{"formula": "tetragonal BiMnCs", "sg": "P4/nmm, no. 129", "xc": "LAK", "V/N [Å3/atom]": 38.8}
{"formula": "tetragonal PrOCl", "sg": "P4/nmm, no. 129", "case": "-1.5% biaxial strain in the (001) plane", "xc": "LDA", "V/N [Å3/atom]": 16.9, "expt.": "unstrained PrOCl (P4/nmm): volume 18.63 Å³/atom (diffraction)"}